Compound  Space group  Case  experiment  Functional  Remark  Result
Cu2Ru10Ir15Co9  P31m  middle pair  -  HSEsol  -  N(E) within ~0.4 eV of E_F 0.670 states/eV per atom; electron spin polarization in an energy window around E_F 6.30 %; total spin magnetic moment of the cell 19.3 Bohr magnetons; max. atomic spin moment m_s 2.254 Bohr magnetons
MgRu₄FeGa₂  P4/mmm  -  -  r2SCAN meta-GGA  not the ground state  N(E) within ~0.4 eV of E_F 0.787 states/eV per atom; electron spin polarization in an energy window around E_F 20.67 %; max. atomic spin moment m_s 2.767 Bohr magnetons
Pb₅SSe₂Te₂  Fmm2  Sb replacing Te (site 1 of 2), site fraction 1/6  -  r2SCAN meta-GGA  -  a 6.264 angstrom; b-axis length 6.266 angstrom; lattice parameter c 32.03 angstrom; average distance from the dopant site to its 6 nearest neighbors 3.176 angstrom; per-atom volume change ΔV/V_0 -0.534 %
aluminum arsenate (AlAsO₄)  P2₁  (100) face, 8.9 Å thick layer  -  HSE06 hybrid DFT  doubtful: a missing or small moment may come from starting with too little spin, or none  valence band maximum below the vacuum level 7.70 eV
KH3Cu2S2O10  C2/m  -  a = 8.955, b = 6.265, c = 7.628 Å (diffraction, on the paper's own axes)  r2SCAN meta-GGA  -  a 8.964 angstrom; b-axis length 6.246 angstrom; lattice parameter c 7.708 angstrom
YScAl₂N₄  R3m  -  -  r2SCAN+SOC  -  theoretical E_g^dir 1.642 eV
Pt₁₂GaSn₃  P4/mmm  neutral Pt-site vacancy (site 5 of 5), 32-atom cell, chemical potentials of the pure elements  -  PET-OMat-S (machine-learned potential)  -  defect formation enthalpy ΔH_f 0.58 eV
BaPdInGa  R3m  (11-20) face, 6.7 Å thick layer  -  HSE06 hybrid DFT  -  theoretical bandgap energy 0.00 eV